DFT-PBEsol predicts that CoFe₂Ni in P4/mmm has a near-Fermi-level density of states (DOS, window half-width ≈ 0.2 eV) of 1.183 states/eV per atom, a mean Fermi velocity ⟨vF⟩ of 2.429 10⁵ m/s, a spin polarization around the Fermi energy of -75.21 % and a largest local spin magnetic moment μ_spin of 2.682 μB.

DFT-PBEsol predicts that a (100) slab of InNi₂Sc₂ in P4/mbm (thickness t = 7.1 Å) (remark: doubtful) has a near-Fermi-level density of states (DOS, window half-width ≈ 0.2 eV) of 0.689 states/eV per atom.

DFT (LDA) predicts that IrRu in R3̄m has a near-Fermi-level density of states (DOS, window half-width ≈ 0.2 eV) of 0.916 states/eV per atom and a mean Fermi velocity ⟨vF⟩ of 6.921 10⁵ m/s.

DFT-r2SCAN predicts that MoPt2-type Pt₂V in Immm has a near-Fermi-level density of states (DOS, window half-width ≈ 0.2 eV) of 0.670 states/eV per atom and a mean Fermi velocity ⟨vF⟩ of 4.779 10⁵ m/s.

DFT-r2SCAN predicts that NiAs-type CuSn in P6₃/mmc has a near-Fermi-level density of states (DOS, window half-width ≈ 0.2 eV) of 0.293 states/eV per atom and a mean Fermi velocity ⟨vF⟩ of 11.85 10⁵ m/s.

DFT-r2SCAN gives a (101̄0) slab of Mo₂Nb in P3̄m1 (thickness t = 11.6 Å) a near-Fermi-level density of states (DOS, window half-width ≈ 0.2 eV) of 0.704 states/eV per atom.

DFT (LDA) predicts that S₂Se₂TaZr in Pm has a near-Fermi-level density of states (DOS, window half-width ≈ 0.2 eV) of 0.385 states/eV per atom.

BLYP gives a (112̄0) slab of AgAuIn in R3m (thickness t = 6.2 Å) (remark: doubtful: the k-mesh, or the interpolation on it, may be too coarse) a near-Fermi-level density of states (DOS, window half-width ≈ 0.2 eV) of 0.392 states/eV per atom.

DFT (LDA) predicts that a nanosheet of PbO-type FeTe (thickness of 2 layers) has a near-Fermi-level density of states (DOS, window half-width ≈ 0.2 eV) of 0.799 states/eV per atom, a spin polarization around the Fermi energy of -8.69 % and a largest local spin magnetic moment μ_spin of 1.881 μB.

DFT-PBE gives face-centered cubic Au a near-Fermi-level density of states (DOS, window half-width ≈ 0.2 eV) of 0.284 states/eV per atom and a mean Fermi velocity ⟨vF⟩ of 13.44 10⁵ m/s.

r2SCAN+rVV10 predicts that NiPtRu₂ in C2/m has a near-Fermi-level density of states (DOS, window half-width ≈ 0.2 eV) of 1.421 states/eV per atom and a mean Fermi velocity ⟨vF⟩ of 3.100 10⁵ m/s.

DFT-PBEsol predicts that a (001) slab of CuNi₃Sn₂ in Immm (thickness t = 12.8 Å) has a near-Fermi-level density of states (DOS, window half-width ≈ 0.2 eV) of 0.773 states/eV per atom.

DFT-r2SCAN gives a (101̄0) slab of Mg₂Sc in P6₃/mmc (thickness t = 8.3 Å) a near-Fermi-level density of states (DOS, window half-width ≈ 0.2 eV) of 1.199 states/eV per atom.

DFT-PBE predicts that a (111) slab of AuCu3-type LaPb₃ (thickness t = 8.6 Å) (remark: doubtful) has a near-Fermi-level density of states (DOS, window half-width ≈ 0.2 eV) of 0.505 states/eV per atom.

WC predicts that the (001) surface of Nb in Im-3m (4.9 Å film) has a near-Fermi-level density of states (DOS, window half-width ≈ 0.2 eV) of 0.921 states/eV per atom.

vdW-DF-C09 gives the (001) surface of MnP-type NiSi in Pnma (8.2 Å film) a near-Fermi-level density of states (DOS, window half-width ≈ 0.2 eV) of 0.428 states/eV per atom.

DFT-PBE gives the (100) surface of CaRuO3 in Pnma (11.1 Å film) a near-Fermi-level density of states (DOS, window half-width ≈ 0.2 eV) of 0.580 states/eV per atom, a spin polarization around the Fermi energy of -22.35 % and a largest local spin magnetic moment μ_spin of 1.213 μB.

DFT-PBEsol gives a (110) slab of MnS in Fm3̄m (thickness t = 10.1 Å) a near-Fermi-level density of states (DOS, window half-width ≈ 0.2 eV) of 0.774 states/eV per atom, a spin polarization around the Fermi energy of -19.95 % and a largest local spin magnetic moment μ_spin of 3.684 μB.

DFT-r2SCAN predicts that a (10-10) film of PtSb (about 11 Å thick, with Pb for the outermost Sb) has a near-Fermi-level density of states (DOS, window half-width ≈ 0.2 eV) of 0.451 states/eV per atom.

DFT (LDA) predicts that a nanosheet of beta-MoTe₂ (1 layer thick) has a near-Fermi-level density of states (DOS, window half-width ≈ 0.2 eV) of 0.266 states/eV per atom.

rVV10 predicts that S₆VY in Pm has a near-Fermi-level density of states (DOS, window half-width ≈ 0.2 eV) of 0.312 states/eV per atom.

LDA (VWN) predicts that a (111) slab of Ag₃Ti in Pm3̄m (thickness t = 7.1 Å) has a near-Fermi-level density of states (DOS, window half-width ≈ 0.2 eV) of 1.402 states/eV per atom, a spin polarization around the Fermi energy of 52.28 % and a largest local spin magnetic moment μ_spin of 1.201 μB.

DFT-PBEsol gives a (010) film of FeNiB2 (about 7 Å thick (on the ordered crystal's own axes), with Mn for the outermost Fe) a near-Fermi-level density of states (DOS, window half-width ≈ 0.2 eV) of 0.533 states/eV per atom, a spin polarization around the Fermi energy of -9.09 % and a largest local spin magnetic moment μ_spin of 2.685 μB.

DFT-PBE gives hcp Co in P6₃/mmc a near-Fermi-level density of states (DOS, window half-width ≈ 0.2 eV) of 0.840 states/eV per atom, a spin polarization around the Fermi energy of -62.18 % and a largest local spin magnetic moment μ_spin of 1.655 μB. Experiment gives it an ordered moment of 1.71 μB (powder, for Co).